Computed values

- Ru3RhCo6 in P3m1: DFT (PBEsol) (remark: doubtful) volume 11.7 Å³ per atom
- Cd3Mg2Te5 in R3m: DFT (r2SCAN) lattice constant a 4.613 Å, lattice constant c 56.40 Å, density 4.908 g/cm³, mean distance to the nearest neighbour 2.817 Å, shortest distance from Te to its first shell of neighbours 2.795 Å, longest distance from Te to its first shell of neighbours 2.844 Å
- Re3Si in Pm-3n: DFT (r2SCAN) volume 14.2 Å³ per atom
- HfPo in P63/mmc: DFT (PBEsol) volume 24.5 Å³ per atom [experimental value: volume = 23.95 Å³/atom (diffraction)]
- Ru8Ag in I4/mmm: DFT (PBEsol) lowest optical phonon at the zone centre (negative if imaginary) -200.4 cm⁻¹
- Nb6Cr5Ni in Immm, [001] axis strained by -3.6%, remaining dimensions unchanged: DFT (PBEsol) density of states within about 0.4 eV of the Fermi level 0.905 states/eV per atom, energy relative to the unstrained cell 18.64 meV/atom, uniaxial stress, positive in tension -12.19 GPa
- MnGeSe4 in P2/m, spins antiparallel between neighbouring (010) planes: r²SCAN+rVV10 density of states within about 0.4 eV of the Fermi level 0.293 states/eV per atom, largest spin moment on one atom 3.114 μB
- Ba2LaTaO6 in R-3, -0.5% biaxial strain in the (11-20) plane: hybrid DFT (HSE06) (remark: doubtful: the cells may differ in a second way, such as a distortion that only some of them made, so their differences needn't come from the stated change) calculated band gap 5.11 eV